formula	space group	case	theory	remark	result	experiment
wurtzite boron nitride (10$\bar{1}$0) surface	-	13.3 Å slab	GGA-PBE	-	mean nearest-neighbour distance 1.524 Å; z$_{max}$ − z$_{min}$ of the slab's atomic positions 11.69 Å; min. internuclear distance 1.393 Å	-
rhombohedral InGa$_3$Sb$_4$ (11$\bar{2}$0) surface	R3m	4.5 Å slab	GGA-PBE	-	mean nearest-neighbour distance 2.671 Å; z$_{max}$ − z$_{min}$ of the slab's atomic positions 3.146 Å; min. internuclear distance 2.642 Å	-
tetragonal Ba$_2$HfZrO$_6$	P4/mmm	neutral Hf-site vacancy, 40-atom cell, chemical potentials of the pure elements	GGA-PBEsol	-	defect formation energy 16.9 eV	-
AgInBi	Imm2	(010) surface, 4.2 Å film	r²SCAN	doubtful: it includes the strain energy of another functional's geometry	surface energy σ 0.4 J/m2	-
rhombohedral SnBiSbTe$_4$	R3m	neutral Te-site vacancy (next to 3 Bi and 3 Sn), cell size N$_{atoms}$ = 28	rev-vdW-DF2	doubtful	theoretical electronic gap between occupied and empty levels 0.182 eV	-
trigonal InGa$_3$Se$_4$	P3m1	neutral Se-site vacancy (site 2 of 4), 32-atom cell, chemical potentials of the pure elements	MACE-MPA-0+D3(BJ) (machine-learned potential)	-	defect formation energy 3.0 eV	-
ZrGe2	Cmcm	-	GGA-PBEsol	-	heat of formation -0.7 eV/atom	-
rock-salt cadmium(II) oxide	-	neutral Cd-site vacancy, cell size N$_{atoms}$ = 32	GGA-PBE	-	net spin magnetisation per cell 2.027 μB; highest spin magnetic moment among all atomic sites 0.180 μB	-
Hf2ZrS3Se3	-	neutral S-on-Se antisite (next to 1 Hf and 2 Zr) in a sheet, 27-atom cell	r²SCAN	-	electron affinity χ 5.1 eV	-
trigonal GaAlAsSb	P3m1	Si-on-As substitution, 25% Si doping	GGA-PBE	-	theoretical widest band gap in the vicinity of the Fermi level 0.359 eV; theoretical electronic gap between occupied and empty levels 0.000 eV	-
alpha-germanium monotelluride	-	ε$_{biaxial}$ = +1%, strain plane (0001)	GGA-PBEsol	-	a-axis length 4.197 Å; unit-cell edge length c 10.33 Å	unstrained GeTe (rhombohedral, R3m): a = 4.17, c = 10.71 Å
tetragonal HfNi$_4$P$_2$	P4$_2$/mnm	-	revTPSS	-	theoretical VBM–CBM gap 0.0 eV	-
triclinic magnesium pyroborate	-	-	r²SCAN	-	theoretical widest band gap in the vicinity of the Fermi level 5.795 eV; theoretical electronic gap between occupied and empty levels 5.795 eV	-
orthorhombic SrCaSn (010) surface	Pnma	5.1 Å slab	GGA-PBEsol	-	mean nearest-neighbour distance 3.211 Å; z$_{max}$ − z$_{min}$ of the slab's atomic positions 3.256 Å; min. internuclear distance 3.157 Å	-
NiSi2	Fm-3m	-	PET-OMat-S (machine-learned potential)	-	cell volume per atom 13 Å³ per atom	volume 13.17 Å³/atom (diffraction)
hexagonal Si$_2$GeC	P6$_3$mc	-	r²SCAN	-	DOS within ~0.4 eV of E$_F$ 0.142 states/eV per atom; SiC–SiGe mixing energy (P63mc endmembers as reference) 514.4 meV per atom	-
trigonal Rb$_2$PtC$_2$ (11$\bar{2}$0) surface	P$\bar{3}$m1	11.0 Å slab	GGA-PBEsol	-	electron affinity χ 1.2 eV	-
orthorhombic V$_5$B$_2$Si	Fmmm	-	optB88-vdW	-	DOS within ~0.4 eV of E$_F$ 0.461 states/eV per atom	-
LiZn3	P63/mmc	(0001) surface, 6.6 Å film	GGA-PBE	-	surface energy σ 0.8 J/m2	-
monoclinic CoNiAl$_2$ (100) surface	P2$_1$	9.1 Å slab	PET-OMat-S (machine-learned potential)	-	surface energy σ 1.8 J/m2	-
orthorhombic GeTiO$_4$	Cmmm	-	GGA-PBE	-	a-axis length 6.479 Å; lattice parameter b 6.506 Å; unit-cell edge length c 2.918 Å	-
rhombohedral Cd$_3$HgSe$_4$	R3m	neutral Hg-site vacancy, 32-atom cell, chemical potentials of the pure elements	rev-vdW-DF2	doubtful: it includes the strain energy of another functional's geometry	defect formation energy 1.6 eV	-
ThNi2	Fd-3m	neutral B interstitial, 24-atom cell, Th-rich	r2SCAN+rVV10	-	defect formation energy 0.3 eV	-
tetragonal Al$_3$PAs$_2$ (100) surface	I$\bar{4}$m2	10.0 Å slab	GGA-PBE	-	electron affinity χ 4.6 eV	-
zinc-blende CdS	F-43m	(110) surface, 8.4 Å film	PW91	doubtful: it includes the strain energy of another functional's geometry	surface energy σ 0.4 J/m2	-
hexagonal MoN (molybdenum mononitride)	P6$_3$/mmc	(11$\bar{2}$0) slab, 4.3 Å slab	vdW-DF-cx	doubtful: it includes the strain energy of another functional's geometry	surface energy σ 3.0 J/m2	-
6R-tantalum(IV) sulfide	-	neutral H interstitial defect, 24-atom supercell, Ta-rich conditions	PET-MAD-S 1.6 (machine-learned potential)	doubtful: it includes the strain energy of another functional's geometry	defect formation energy 0.0 eV	-
NiFe	-	(101) film, approximately 10 Å thick, with Mn on the outermost Fe sites	GGA-PBEsol	-	WF 4.9 eV	-
orthorhombic HfZr$_2$N$_3$ (010) surface	Pmmn	4.6 Å slab	GGA-PBE	-	surface energy σ 1.4 J/m2	-
rhombohedral Fe$_4$SnSi$_3$	R3	-	GGA-PBE	-	total magnetic moment per atom 0.5 μB/atom	-
orthorhombic NbWCN	Pmm2	-	GGA-PBE	-	a-axis length 2.863 Å; lattice parameter b 2.947 Å; unit-cell edge length c 5.119 Å	-
monoclinic WGeSi	C2/m	-	PET-OMAD-S (machine-learned potential)	without LO-TO splitting	maximum zone-center phonon frequency (no LO-TO splitting) 392 cm-1	-